Simulation summary

Compound	Space group	System	Method	Remark	Result	measured
MnCo3Al2	P4/mmm	-	DFT (PBEsol)	-	density of states within about 0.2 eV of the Fermi energy 0.567 states/eV per atom; spin polarisation of the electronic states near the Fermi level 78.47 %; isotropic shear modulus μ (Hill approximation) 115.7 GPa; Hill-averaged Young's modulus 291.6 GPa; elastic modulus C11 310.7 GPa; elastic modulus C12 144.7 GPa	-
rhombohedral RhCo2Al4	R-3m, rhombohedral	(11-20) surface, 10.2 Å thick	hybrid DFT (HSE06)	-	density of states within about 0.2 eV of the Fermi energy 0.477 states/eV per atom	-
cubic AuSnSb	P2_13, cubic	(001) surface, 13.3 Å thick	hybrid DFT (HSE06)	doubtful	density of states within about 0.2 eV of the Fermi energy 0.257 states/eV per atom	-
orthorhombic SrGaBi	Pnma, orthorhombic	(110) surface, 8.4 Å thick	vdW-DF3-opt1	-	density of states within about 0.2 eV of the Fermi energy 0.223 states/eV per atom	-
tetragonal Y2Pt2Bi	P4/mbm, tetragonal	(100) surface, 3.9 Å thick	BEEF-vdW	-	density of states within about 0.2 eV of the Fermi energy 0.253 states/eV per atom	-
cubic Zr2MoRh	Fm-3m, cubic	-	r²SCAN+rVV10	-	density of states within about 0.2 eV of the Fermi energy 0.761 states/eV per atom; average electron speed at the Fermi level 4.111 10⁵ m/s	-
trigonal RbNaHgF6	P312, trigonal	-	PBEsol+D3(BJ)	doubtful: the cell's symmetry or starting geometry may have kept it from a lower structure	density of states within about 0.2 eV of the Fermi energy 1.224 states/eV per atom	-
monoclinic VTaC2	C2/m, monoclinic	(100) surface, 19.4 Å thick	DFT (PBEsol)	-	density of states within about 0.2 eV of the Fermi energy 0.417 states/eV per atom	-
tetragonal SmRh2Ge2	I4/mmm, tetragonal	(100) surface, 8.2 Å thick	DFT (PBEsol)	-	density of states within about 0.2 eV of the Fermi energy 2.189 states/eV per atom; spin polarisation of the electronic states near the Fermi level 81.22 %; maximum site-projected spin moment 5.708 μ_B	-
tetragonal Ni3Sb	I4/mmm, tetragonal	(100) surface, 5.5 Å thick	HISS	-	density of states within about 0.2 eV of the Fermi energy 0.477 states/eV per atom	-
tetragonal Co5GaAl4	P4/mmm, tetragonal	(110) surface, 6.0 Å thick	DFT (LDA)	-	density of states within about 0.2 eV of the Fermi energy 0.907 states/eV per atom	-
trigonal PdAu3In3Sn3	P3m1, trigonal	(11-20) surface, 4.4 Å thick	hybrid DFT (HSE06)	-	density of states within about 0.2 eV of the Fermi energy 0.406 states/eV per atom	-
YPt2Pd3	R-3m	(0001) surface, 21.1 Å film	DFT (r2SCAN)	-	density of states within about 0.2 eV of the Fermi energy 0.696 states/eV per atom	-
rock-salt thorium(IV) carbide	-	(001) surface, 10.6 Å thick	rMS-RPBEl	-	density of states within about 0.2 eV of the Fermi energy 0.333 states/eV per atom	-
tetragonal Zr4RhGa	I422, tetragonal	(100) surface, 6.6 Å thick	DFT (PBEsol)	-	density of states within about 0.2 eV of the Fermi energy 0.968 states/eV per atom	-
tetragonal TbCuSb2	P4/nmm, tetragonal	-	MS-B86bl	-	density of states within about 0.2 eV of the Fermi energy 1.260 states/eV per atom; spin polarisation of the electronic states near the Fermi level -76.65 %; maximum site-projected spin moment 5.689 μ_B	ordered moment = 7.8 μB (for Tb, at 1.4 K, by neutron diffraction, on a powder)
tetragonal Y2Sc3	I4/mmm, tetragonal	(110) surface, 9.5 Å thick	DFT (r2SCAN)	-	density of states within about 0.2 eV of the Fermi energy 2.274 states/eV per atom	-
WRu5	-	slab model of the (10-10) surface, t_film ≈ 8 Å, surface ∥ parent {11-20}_hex, Co replacing the outermost Ru	hybrid DFT (HSE06)	-	density of states within about 0.2 eV of the Fermi energy 0.501 states/eV per atom; spin polarisation of the electronic states near the Fermi level -27.14 %; maximum site-projected spin moment 2.235 μ_B	-
tetragonal CaRuCoSi2	I-4m2, tetragonal	(100) surface, 6.0 Å thick	hybrid DFT (HSE06)	-	density of states within about 0.2 eV of the Fermi energy 0.446 states/eV per atom	-
Mo	Pm-3n	(001) surface, 5.6 Å film	hybrid DFT (HSE06)	-	density of states within about 0.2 eV of the Fermi energy 1.073 states/eV per atom	-
IrRhNi2Al4	P4/mmm	-	hybrid DFT (HSE06)	-	density of states within about 0.2 eV of the Fermi energy 0.286 states/eV per atom	-
orthorhombic Au3In3Sn2	Pmm2, orthorhombic	(110) surface, 7.1 Å thick	hybrid DFT (HSE06)	-	density of states within about 0.2 eV of the Fermi energy 0.384 states/eV per atom	-
Zn3In	-	slab model of the (001) surface, t ≈ 8 Å, outermost In atoms replaced with Pb	hybrid DFT (HSE06)	doubtful	density of states within about 0.2 eV of the Fermi energy 0.170 states/eV per atom	-
antifluorite potassium hexabromoiridate	-	(111) surface, 11.7 Å thick	hybrid DFT (HSE06)	doubtful: the cells may be in different spin or electronic states, so their differences needn't come from the stated change	density of states within about 0.2 eV of the Fermi energy 0.670 states/eV per atom	-